Computed values

(0 0 1) monoclinic MoCrSi2 surface (space group #4), 14.1 Å film
functional: RPBE
remark: doubtful
electronic DOS in a window of about ±0.2 eV centered on the Fermi energy: 0.833 states/eV per atom

cubic ordered Cd0.25Hg0.75Te (space group #215)
functional: PBEsol
B0: 42 GPa

tetragonal ordered Al0.75In0.25 (space group #139)
functional: PBEsol
formation energy per atom: 0.1 eV per atom

rhombohedral ScCdInO4 (space group #160)
functional: HSE06
calculated widest band gap in the vicinity of the Fermi level: 2.706 eV
calculated HOMO-LUMO energy gap ΔEHL: 2.706 eV

rhombohedral Cd5Zn2SSe6 (space group #160), neutral Cd vacancy (site 5 of 5), 42-atom cell, from the pure elements
functional: MACE-MPA-0 (machine-learned potential)
defect formation energy: 2.4 eV

(11-20) hexagonal SrCuSb surface (space group #194), 8.9 Å film
functional: PBEsol
ionization potential (IP): 3.7 eV

rhombohedral GaAlAsSb (space group #160), Ge atom occupying an As lattice site, 1 in 7
functional: PBE
unit-cell edge length a: 4.206 Å
c: 20.92 Å
mean distance between the dopant and its 4 nearest neighbours: 2.488 Å
atomic volume change ΔΩ/Ω0: -0.044 %

GeSn2N4 (space group P21/m)
functional: PBEsol
V/N: 15 Å^3/atom

orthorhombic Ta2W2CN3 (space group #35), Hf atom occupying a W lattice site, 1 in 8
functional: PBEsol
electronic DOS in a window of about ±0.4 eV centered on the Fermi energy: 0.132 states/eV per atom

orthorhombic Mg2BeB2O6 (space group #34)
functional: PW91
remark: doubtful: it includes the strain energy of another functional's geometry
ΔH_mix relative to Mg3B2O6 (Pnnm) and Be3B2O6 (Pnnm): 70.58 meV atom⁻¹

PtPd2NiSi4 (space group Pm), Au substituting for Pd (next to 2 Pd, 2 Pt and 6 Si), 25% Au
functional: PBEsol
electronic DOS in a window of about ±0.4 eV centered on the Fermi energy: 0.299 states/eV per atom

cubic InB3N4 (space group #215)
functional: PBE
remark: doubtful: it includes the strain energy of another functional's geometry
ΔH_mix relative to BN (F-43m) and InN (F-43m): 718.2 meV atom⁻¹

tetragonal Pb2TiSnO6 (space group #107), neutral O interstitial, 30-atom cell
functional: PBE
total spin magnetic moment of the cell: 2 Bohr magnetons
maximum spin magnetic moment on a single atom: 1.242 Bohr magnetons

monoclinic ordered Si0.5Ge0.5 (space group #6), neutral Li at an interstitial site, 32-atom cell
functional: PBEsol
maximum displacement of a host atom from its unrelaxed position: 0.092 Å

(0 0 1) cubic ReSTe surface (space group #216), 5.1 Å film
functional: LDA
remark: doubtful: it includes the strain energy of another functional's geometry
specific surface energy: 0.9 J/m2

(1 1 0) zinc-blende ZnSe surface, 8.1 Å film
functional: PBE
electron affinity (EA): 3.9 eV
expt.: electron affinity 4.12 eV ((110) face, photoemission ionisation energy minus band gap)

(0 1 0) orthorhombic TaVP2 surface (space group #44), 8.2 Å film
functional: PBE
E_vac − EF: 4.8 eV

hexagonal antiperovskite Ba3NBi
functional: PET-OMAD-S (machine-learned potential)
formation energy per atom: -0.9 eV per atom

fcc Ti
functional: PBE
V/N: 17 Å^3/atom
expt.: Ti (P63/mmc): volume 17.64 Å³/atom (diffraction)

monoclinic W2MoS5Se (space group #8), sheet, 1 layer
functional: PBE
remark: doubtful
ionization potential (IP): 5.8 eV

(1 0 0) γ-TaNO surface, 6.2 Å film
functional: LDA
electron affinity (EA): 5.3 eV

InGaNAs (space group P3m1), (11-20) surface, 7.5 Å film
functional: RPBE+D3
ionization potential (IP): 5.0 eV

(0 1 0) monoclinic PdNiGe2 surface (space group #11), 7.0 Å film
functional: LDA
remark: doubtful: it includes the strain energy of another functional's geometry
specific surface energy: 1.6 J/m2

WRe (space group Cmmm), Mn substituting for W, 25% Mn
functional: WC
electronic DOS in a window of about ±0.4 eV centered on the Fermi energy: 0.848 states/eV per atom
spin polarisation of the electronic states near the Fermi level: 8.96 %
total spin magnetic moment of the cell: 2.505 Bohr magnetons
maximum spin magnetic moment on a single atom: 2.386 Bohr magnetons

hexagonal Y3Ag3PbSi2 (space group #174)
functional: PBE
V/N: 22 Å^3/atom

rhombohedral ScCl3 (space group #148), sheet, 2 layers
functional: PBE+D3(BJ)
calculated Eg (direct): 3.833 eV

monoclinic GeSi2N4 (space group #9)
functional: PBEsol
unit-cell edge length a: 6.538 Å
b lattice parameter: 9.332 Å
c: 5.686 Å

(1 1 0) monoclinic ordered Sc0.8Al0.2N surface (space group #12), 8.8 Å film
functional: PBEsol
ionization potential (IP): 3.3 eV

(11-20) rhombohedral Al2NP surface (space group #160), 6.9 Å film
functional: PBEsol
electron affinity (EA): 4.0 eV

monoclinic TaVNb2O10 (space group #6)
functional: PBE
mean bond length at the Ta site for 5-fold coordination: 1.937 Å
mean bond length at the V site for 5-fold coordination: 1.836 Å

InSbSe3, sheet
functional: PBEsol
remark: doubtful
ionization potential (IP): 5.8 eV

beta-Si3N4 (space group P63/m), (0001) surface, 7.3 Å film
functional: r2SCAN+rVV10
ionization potential (IP): 6.0 eV